Compound; Symmetry; Case; Theory; Result; experiment
ordered Cd₀.₂₅Zn₀.₇₅Se₀.₇₅Te₀.₂₅; Cm, #8; +1.5% uniaxial strain along [001]; TASK; computed smallest direct gap 1.635 eV; -
ordered Mg₀.₇₅Zn₀.₂₅O; P6̄m2, #187; +2% uniaxial strain along [11-20]; r2SCAN; computed smallest direct gap 3.256 eV; -
ordered Sn₀.₅Si₀.₅S₂; I4̄, #82; on the lattice of GeSiS4; revPBE0; computed smallest direct gap 4.084 eV; -
ZnHgTe2; P3m1; +1.5% biaxial strain in the (11-20) plane; M08-SO; computed smallest direct gap 1.982 eV; -
elpasolite InNaCs₂F₆; -; -; revPBE0; computed smallest direct gap 8.509 eV; -
lithium vanadium oxide (Li₃VO₄); I4̄2m, #121; -; r2SCANh; computed smallest direct gap 5.457 eV; Li3VO4 (Pmn21): optical gap = 3.87 eV (single crystal, UV-visible transmission edge)
BaSr3Hf4O12; P4/mmm; on the lattice of BaSr3Ti4O12; GW (G0W0@r2SCAN); computed smallest direct gap 5.794 eV; -
lead zinc tin selenide (Pb₂ZnSn₃Se₆); C2/m, #12; -; HSE06; computed smallest direct gap 0.791 eV; -
InSbS₃; C2/m, #12; -; HSE06+D3(BJ); "computed smallest direct gap 1.909 eV; hole mass (harmonic mean over directions) 0.681 m_e"; -
lanthanum lithium fluoride (LaLi₅F₈); I4̄m2, #119; -; r2SCAN+rVV10+SOC; computed smallest direct gap 7.603 eV; -
zirconium selenide (ZrSe₂); P2₁/m, #11; -; HSEsol; computed smallest direct gap 1.458 eV; ZrSe2 (P-3m1): smallest direct gap = 1.61 eV
P₂S₃; Pnma, #62; -; HSE06+D3(BJ); "computed smallest direct gap 1.326 eV; hole mass (harmonic mean over directions) 0.530 m_e"; -